compound, space group, case, theory, result, expt.
MgZnP, "C2/m, #12", -, SCAN, calculated lowest direct band-gap energy E_dir 1.326 eV, -
Rb3BAs2, C2/c, +1.8% shear strain between [001] and [010], GLLB-SC, calculated lowest direct band-gap energy E_dir 3.539 eV, -
CdI2-type hafnium disulphide, -, "(0001) biaxial strain, ε_∥ = +1.5%, ε_⊥ = 0", GW (G₀W₀@r2SCAN), calculated lowest direct band-gap energy E_dir 3.146 eV, -
Na₂TaBiO₆, "R3, #146", "(101̄0) biaxial strain, ε = -1.6%", DD-r2SCANH, calculated lowest direct band-gap energy E_dir 3.743 eV, -
GaInS2, R3m, -, r2SCANh, calculated lowest direct band-gap energy E_dir 1.929 eV, -
MgCd4S2Se3, Imm2, -3% biaxial strain in the (001) plane, r²SCAN, calculated lowest direct band-gap energy E_dir 1.426 eV, -
Ba4As2ClBr, P2/m, -, HSE06, calculated lowest direct band-gap energy E_dir 1.840 eV, -
zinc aluminate spinel, -, "-2.25% strain along [110], no Poisson relaxation", HSE06, calculated lowest direct band-gap energy E_dir 6.067 eV; strain energy per atom 5.931 meV/atom; stress along the uniaxial loading direction (positive for tension) -9.109 GPa, -
Ba₃Sc₂Cu₂O₅S₂, "I4/mmm, #139", -0.75% uniaxial deformation along [001], r2SCAN50, calculated lowest direct band-gap energy E_dir 5.898 eV, "unstrained Ba3Sc2Cu2O5S2 (I4/mmm): band gap 3.27 eV (powder, diffuse reflectance)"
Cd2ZnSe3, Imm2, -, PBEsol+D3, calculated lowest direct band-gap energy E_dir 0.567 eV, "Cd2ZnSe3 (alloy, P63mc): band gap 1.99 eV (295 K, photoluminescence)"
rock-salt strontium sulphide, -, -, rSCAN, calculated lowest direct band-gap energy E_dir 3.399 eV, "smallest direct gap 4.83 eV (NaCl type, single crystal, 2 K, direct gap at X point)"
KH₂N, "Cm, #8", -, PBEsol+D3, calculated lowest direct band-gap energy E_dir 1.758 eV, -
ordered CdSe₀.₆Te₀.₄, "Imm2, #44", -, r2SCAN+D3(BJ), calculated lowest direct band-gap energy E_dir 0.899 eV, "CdSe0.6Te0.4 (hexagonal, P63mc): band gap 1.55 eV (film, optical absorption)"
PbZnSn₂Se₄, "C2/m, #12", keeping the PbCdSn₂Se₄ lattice, HSE06, calculated lowest direct band-gap energy E_dir 1.062 eV, -
BiSbIn₂O₆, "Pmn2₁, #31", -, PBEsol, calculated lowest direct band-gap energy E_dir 2.022 eV, -
Cs₂MgH₄, "I4/mmm, #139", "(100) biaxial strain, ε = +1.2%", PBEsol, calculated lowest direct band-gap energy E_dir 3.091 eV, -